DFT results

Compound, Space group, Case, Method, Remark, Average volume per atom [Å³ per atom], expt.
ErPt2, Fd-3m, -, revTPSS, -, 18.0, volume = 18.11 Å³/atom (diffraction)
ceria (CeO2), Fm-3m, -, LAK, -, 13.8, volume = 13.20 Å³/atom (diffraction)
Pb4Ga4GeS12, P-421c, -, HSE06+D3, -, 22.5, "volume = 23.43 Å³/atom (293 K, diffraction)"
Zn3In2S6, P3m1, -, r2SCAN+D4, -, 21.3, volume = 22.29 Å³/atom (diffraction)
calcite-type manganese carbonate, -, -, r2SCAN+rVV10, -, 10.1, "volume = 10.29 Å³/atom (295 K, diffraction)"
rocksalt strontium selenide, -, r2SCAN+rVV10 optimized structure, AFQMC, "in a supercell of 8 atoms, carried to the infinite crystal by the RPA", 30.3, volume = 30.23 Å³/atom (diffraction)
aluminum oxychloride, Pmmn, -, PBE0, -, 16.7, volume = 16.71 Å³/atom (diffraction)
dithallium tritelluride, Cc, -, LDA, -, 31.9, volume = 32.91 Å³/atom (diffraction)
NbS2Cl2, C2/m, -, PBE0, it relaxed far from the starting structure, 26.2, volume = 21.90 Å³/atom (diffraction)
CuAl2-type dimanganese boride, -, -, LAK, -, 10.4, volume = 9.29 Å³/atom (diffraction)
klockmannite CuSe, P63/mmc, -, BLYP, -, 22.1, volume = 19.31 Å³/atom (diffraction)
K4Ge(P2S6)2, C2/c, -, HSEsol, -, 26.1, "volume = 25.91 Å³/atom (293 K, diffraction)"